YAgSi (P-62m, No. 189); PBE; enthalpy of formation -0.62 eV/atom
SnPtS4 (P2/m), sheet, 3 layers; LDA; theoretical direct band gap 1.217 eV
TaWS4, freestanding sheet; LDA; DOS near EF (about ±0.4 eV) 0.446 states/eV per atom
Sn (tin) (Fm-3m, No. 225), (110) surface, t_film = 8.4 Å; r2SCAN; specific surface energy 0.34 J/m² [measured: Sn (I41/amd): mean surface energy = 0.685 J/m² (at the melting point)]
GeCrTe3, substitutional Fe on the Cr site in a sheet, 1/6 substitution; HSE06; total spin moment ms of the cell 16 Bohr magnetons; maximum local spin moment 3.336 Bohr magnetons
GaAlNP (Pmm2, No. 25), substitutional O on the P site, O doping level: 25%; PBEsol; a 3.174 Å; b lattice parameter 3.438 Å; lattice parameter c 5.269 Å; avg. dopant–NN distance (4 neighbors) 2.216 Å; relative change in volume per atom -4.635 %
scheelite calcium tungstate; r2SCAN; VRH shear modulus G 38.49 GPa; Young's modulus (Voigt–Reuss–Hill average) 100.3 GPa; second-order elastic constant C11 152.5 GPa; second-order elastic constant C12 66.36 GPa; second-order elastic constant C13 48.49 GPa; second-order elastic constant C33 135.2 GPa [measured: shear modulus = 37.23 GPa (tetragonal, 293 K, Hill average of single-crystal elastic constants), Young's modulus = 96 GPa, C11 = 146 GPa (tetragonal, single crystal, 298 K), C12 = 62.6 GPa (tetragonal, single crystal, 298 K), C13 = 56.17 GPa (300 K, ultrasound velocities), C33 = 128 GPa (single crystal, 293 K)]
CoNi3Si8 (Pmmm, No. 47), neutral native Co interstitial, 24-atom cell, chemical potentials of the pure elements; MACE-MPA-0 (machine-learned potential); formation energy -0.16 eV
Ge2SiC (Pmn2_1, No. 31), neutral vacant C site, 32-atom cell, chemical potentials of the pure elements; PBEsol; formation energy 1.41 eV
alpha-NiS (P63/mmc), (11-20) surface, 6.8 Å film; PBEsol; average nearest-neighbor distance 2.203 Å; height difference between the highest and lowest nuclei in the film 6.425 Å; minimum distance between any two atoms 2.202 Å
SnPtS2Se2 (Pm, No. 6), freestanding sheet, 1 ML; HSE06@PBE (remark: doubtful); ionization potential 6.37 eV
zinc blende aluminum nitride(110) surface, t_film = 7.7 Å; PBEsol+D3(BJ); EA 3.20 eV [measured: AlN (P63mc): electron affinity = 1.9 eV]
Zn3STe2 (P3m1, No. 156), neutral vacant Te site (site 3 of 4), 36-site supercell; PBE; theoretical widest gap in the density of states around EF 0.246 eV; theoretical energy gap between occupied and unoccupied states 0.246 eV
In5GaSe4S2 (Cm), sheet, 2 layers; PBEsol+D3(BJ) (remark: doubtful); ionization potential 5.73 eV
NbNi3(100) surface (Pmmn, No. 59), t_film = 6.4 Å; PBE; DOS near EF (about ±0.2 eV) 0.523 states/eV per atom
TiVO4 (Pc, No. 7), neutral native O interstitial, 36-site supercell; PBE; DOS near EF (about ±0.4 eV) 0.313 states/eV per atom; spin polarization P close to the Fermi level 87.42 %; total spin moment ms of the cell 6 Bohr magnetons; maximum local spin moment 0.853 Bohr magnetons